First-principles data

formula & symmetry & method & result & expt. \\
\hline
LiIn2AlCl6 & Imm2, orthorhombic & r²SCAN+rVV10 & ρ 2.90 g/cc; energy relative to the most stable decomposition products 52 meV atom⁻¹; cohesive energy per atom 3.39 eV/atom & - \\
MnF2 (manganese(II) fluoride) & Pbcn, orthorhombic & r²SCAN+U fit to orders & magnon bandwidth from energy mapping 8 meV; Curie-Weiss temperature from energy mapping -65 K; spin-wave velocity v_sw from exchange constants fitted to different magnetic orders 2.7 km/s; MFA antiferromagnetic transition temperature T_N by energy-mapping analysis 75 K & MnF2 (P42/mnm): Curie-Weiss temperature -97 K (fitted from 200 to 300 K, from the magnetic susceptibility) \\
SrCa2P2 & P-3m1, trigonal & LAK & ρ 2.64 g/cc & - \\
BaMgSi & Cmc21, orthorhombic & r²SCAN & formation energy per atom -0.4 eV/atom & - \\
LuF3 (lutetium fluoride) & R-3c, rhombohedral & HSE06 & calculated band gap 9.2 eV & - \\
Li2AgVO4 & I-42m, tetragonal & r²SCAN+rVV10 & calculated dE_g/d ln V 1.11 eV; pressure derivative of the band gap -16.7 meV per GPa; calculated derivative of the smallest direct bandgap with respect to ln V 2.44 eV & - \\
IrZnGe & P4/nmm, tetragonal & r²SCAN & ρ 11.51 g/cc; energy relative to the most stable decomposition products 52 meV atom⁻¹; cohesive energy per atom 4.41 eV/atom; Fermi-level density of states 0.30 per eV per atom & - \\
CsCaAlF6 & F-43m & r²SCAN & calculated band gap 8.2 eV & - \\